Calculated properties

a CsCaMnCl6(100) slab [C2, monoclinic] (10.4 Å film) was studied in DFT (PBEsol), where its largest on-site spin moment equals 3.571 Bohr magnetons.
NaMnBi [P4/nmm, tetragonal] was studied in DFT (PBEsol), where its largest on-site spin moment equals 3.846 Bohr magnetons. In the lab, it shows an ordered moment of 4.5 μB (for Mn, give or take 0.1, at 16 K, by neutron diffraction).
ErSeO3Cl [Pnma, orthorhombic] was studied in TASK, where its largest on-site spin moment equals 2.878 Bohr magnetons.
Within hybrid DFT (HSE06), Li3CeSb2 [P-3m1, trigonal] is found to have a largest on-site spin moment of 1.003 Bohr magnetons.